DFT results

When Ti₅Ge₃ [P6₃/mcm] is calculated with PBEsol, the net spin moment is 0.00 μB/atom.

We ran vdW-DF3-opt2 on Fe2Mo3O8 [P63mc] (remark: in its own antiferromagnetic order) and found that its net spin moment is 0.00 μB/atom.

When Heusler Co₂TiSn [Fm-3m] is calculated with optB88-vdW, the net spin moment is 0.50 μB/atom. Experimentally, it has a saturation moment per atom of 0.48 μB.

When orthorhombic perovskite samarium orthoferrite is calculated with revPBE (remark: in its own antiferromagnetic order; 4f moments left out), the net spin moment is 0.00 μB/atom. In the lab, it shows a saturation moment per atom of 0.0082 μB (orthoferrite, in a saturating field, weak ferromagnetic moment of canted antiferromagnet).

We ran SCAN on C1b MnPtSn and found that its net spin moment is 1.35 μB/atom. As measured, it has a saturation moment per atom of 1.17 μB (ground state).

We ran B3LYP on CuCd(SeO3)2 [P21/c] (remark: in its own antiferromagnetic order) and found that its net spin moment is 0.00 μB/atom.

When KEuPSe₄ [P2₁/m] is calculated with PBEsol, the net spin moment is 0.98 μB/atom.

When calcite-type ferric borate [R-3c] is calculated with r²SCAN+D4 (remark: in its own antiferromagnetic order), the net spin moment is 0.00 μB/atom.

When dolerophanite (copper oxysulfate) is calculated with BEEF-vdW (remark: in its own antiferromagnetic order), the net spin moment is 0.00 μB/atom. Experiment gives CuS0.5O2.5 (alloy, C2/m) a saturation moment per atom of 0.0575 μB (along b, 1.5 K, neutron diffraction).

We ran vdW-DF2 on Zr₂Co [I4/mcm] and found that its net spin moment is 0.00 μB/atom.

We ran PBE+D3 on potassium blue bronze (K₃Mo₁₀O₃₀) and found that its net spin moment is 0.00 μB/atom.

When tetragonal Nb₅Ge₃ is calculated with vdW-DF3-opt2, the net spin moment is 0.00 μB/atom.

We ran PBEsol on L12 TmPt₃ (remark: 4f moments left out) and found that its net spin moment is 0.00 μB/atom.

We ran B3LYP on hexagonal chromium monohydride (remark: in its own antiferromagnetic order) and found that its net spin moment is 0.00 μB/atom.

We ran r²SCAN+rVV10 on YGa [Cmcm] and found that its net spin moment is 0.13 μB/atom.

We ran AM05 on SmRh2 [Fd-3m] (remark: 4f moments left out) and found that its net spin moment is 0.00 μB/atom. In experiments on it, the saturation moment per atom is 0.177 μB (cubic Laves).

When iridium dioxide [P4₂/mnm] is calculated with vdW-DF3-opt2, the net spin moment is 0.00 μB/atom.

When rock-salt gadolinium arsenide is calculated with rVV10, the net spin moment is 3.50 μB/atom.

When HfRh [Pm-3m] is calculated with r²SCAN+D4, the net spin moment is 0.00 μB/atom.

When C15 HfCo2 [Fd-3m] is calculated with PBE, the net spin moment is 0.42 μB/atom.

We ran LDA on PbFeO(BO₃) [Pnma] (remark: in its own antiferromagnetic order) and found that its net spin moment is 0.00 μB/atom.

We ran LAK on α-samarium (remark: in its own antiferromagnetic order; 4f moments left out) and found that its net spin moment is 0.00 μB/atom.

When CoCO3 [R-3c] is calculated with rev-vdW-DF2 (remark: in its own antiferromagnetic order), the net spin moment is 0.00 μB/atom.

When calcite-type VBO3 [R-3c] is calculated with HSE06+D3, the net spin moment is 0.40 μB/atom. In experiments on it, the saturation moment per atom is 0.362 μB (single crystal, static magnetisation).